Within GGA-PBEsol, a neutral Se-on-S antisite (site 2 of 4) in a sheet of Hf3S4Se2 (27-atom cell, from the pure elements) (remark: doubtful: it includes the strain energy of another functional's geometry) is found to have a formation energy of 0.5 eV.
Within GGA-PBEsol, the (11-20) face of TiS (space group P-6m2) (8.1 Å film) is found to have a WF of 3.7 eV.
Within GGA-PBEsol, Cd4ZnHgTe6 (space group Pm) is found to have an electron effective mass m* of 0.04 m₀.
Within GGA-PBEsol, the (110) face of Ti2RuAl (space group P4/mmm) (4.4 Å film) is found to have a WF of 4.6 eV.
A sheet of 1T-TiSe2 (space group P-3m1) (4 layers) was studied in LDA (VWN), where its theoretical Eg equals 0.0 eV. As measured, TiSe2 (normal phase, 3 trilayers, P-3m1) has a band gap of 0.04 eV (few layers, film, 3 layers, 300 K, ARPES lineshape fitting).
Within r²SCAN, MgCd4HgS6 (space group Cm) is found to have an electron effective mass m* of 0.16 m₀.
Ga_Sn in ordered Sn0.125Si0.875 (space group R3) (1 in 4) was studied in r²SCAN, where its substitutional energy equals -0.2 eV.
Within HSEsol, the (11-20) face of alpha-GeTe (space group R3m) (4.2 Å film) is found to have a theoretical Eg of 0.8 eV. Experimentally, bulk GeTe (distorted rock salt, R3m) has a band gap of 0.6 eV.
Within B3LYP, neutral V_In in InSb (space group P3m1) (36-atom cell) (remark: doubtful) is found to have a total spin magnetic moment of the cell of 1 Bohr magnetons.
The (11-20) face of TiSiC2 (space group P3m1) (6.5 Å film) was studied in DFT-LDA, where its ionization energy equals 4.5 eV.
Within HSE06@PBE, the (11-20) surface of NaTaN2 (space group R-3m) (4.7 Å film) is found to have a CBM depth below vacuum of 2.6 eV.
Within r²SCAN, neutral H_i in NaHF2 (space group I4/mcm) (32-atom cell, from the pure elements) is found to have a formation energy of 5.3 eV.
ZnS (space group R3m) was studied in vdW-DF2, where its theoretical maximum bandgap in the neighbourhood of the Fermi energy equals 2.390 eV and its theoretical occupied-unoccupied gap equals 2.390 eV. In the lab, ZnS (β (cubic)) shows a band gap of 3.6 eV (direct).
In5GaAl4P4As6 (space group Pm) was studied in GGA-PBEsol, where its formation energy equals -0.3 eV per atom.
The (001) face of ZrPtSi (space group Pnma) (18.8 Å film) was studied in PET-OMAD-S (machine-learned potential), where its surface energy σ equals 2.4 J/m².
Within HSE06@PBE, the (010) face of diaspore (HAlO2) (space group Pnma) (7.1 Å film) is found to have a CBM depth below vacuum of 2.2 eV.
Within rigid-ion Morse (force field), ZrSi2O6 (space group C222) is found to have a mean atomic volume of 18 Å³ per atom.
The (110) face of SnSi2 (space group I4/mmm) (11.8 Å film) was studied in GGA-PBEsol, where its surface energy σ equals 0.7 J/m².
Within r2SCAN+D3(BJ), a two-dimensional structure of ordered Sn0.5Ge0.5S2 (space group I41/a) (2 layers) is found to have an ionization energy of 6.1 eV.
A (110) slab of NiZn (about 12 Å thick, with Li for the outermost Zn) was studied in GGA-PBE (remark: doubtful), where its DOS near EF (about ±0.2 eV) equals 0.504 states/eV per atom.
ordered Hf0.5Zr0.5Cl4 (space group P2) was studied in PBE+D3(BJ), where its VRH shear modulus G equals 6.49 GPa, its isotropic Young's modulus in the Voigt–Reuss–Hill (VRH) scheme equals 16.40 GPa, its maximum phonon frequency at Γ (simulation cell) equals 392.5 cm⁻¹ and its mixing enthalpy with respect to P2/c HfCl4 and P2/c ZrCl4 equals -0.106 meV per atom.
Neutral V_Pt in PtNi2 (space group Immm) (27-atom cell) was studied in GGA-PBEsol, where its DOS near EF (about ±0.4 eV) equals 1.439 states/eV per atom, its spin polarization P close to the Fermi level equals -54.85 %, its total spin magnetic moment of the cell equals 16.24 Bohr magnetons and its largest local magnetic moment (spin contribution) equals 0.803 Bohr magnetons.
Within PET-OMat-S (machine-learned potential), ordered Zn0.4Cd0.6S0.2Se0.4Te0.4 (space group Cm) is found to have a mean atomic volume of 29 Å³ per atom.
The (110) face of chalcopyrite AgGaSe2 (8.4 Å film) was studied in r²SCAN, where its CBM depth below vacuum equals 4.1 eV.
A neutral C vacancy (next to 1 Si and 3 Ta) in TaSiC2 (space group P63mc) (32-atom cell, from the pure elements) was studied in GGA-PBE, where its formation energy equals 1.0 eV.
Within GGA-PBEsol, a (110) slab of Fe3Ni2 (about 8 Å thick ({321} on the underlying cubic axes), with Mn for the outermost Fe) is found to have a DOS near EF (about ±0.2 eV) of 1.048 states/eV per atom, a spin polarization P close to the Fermi level of -57.95 % and a largest local magnetic moment (spin contribution) of 3.346 Bohr magnetons.
Mn2V2O7 (space group C2/m) was studied in DFT-LDA, where its minimum atomic pair distance r_min equals 1.723 Å.
Within DFT-LDA, neutral V_Ni in Cu7Ni (space group Fm-3m) (32-atom cell, Ni-rich) (remark: doubtful: it includes the strain energy of another functional's geometry) is found to have a formation energy of 1.5 eV.
Within GGA-PBE, the (001) face of MgTe (space group Fm-3m) (17.9 Å film) is found to have a CBM depth below vacuum of 4.4 eV.
Within GGA-PBEsol, the (010) face of TiNbB2 (space group Amm2) (8.2 Å film) is found to have a DOS near EF (about ±0.2 eV) of 0.719 states/eV per atom.
A two-dimensional structure of rhombohedral Sb2Te3 (space group R-3m) (3 layers) was studied in PBE+D3(BJ), where its energy of cleavage equals 0.5 J/m².
The (11-20) face of SnSi2Ge3 (space group P3m1) (6.2 Å film, hydrogen-capped) was studied in GGA-PBE, where its CBM depth below vacuum equals 3.4 eV.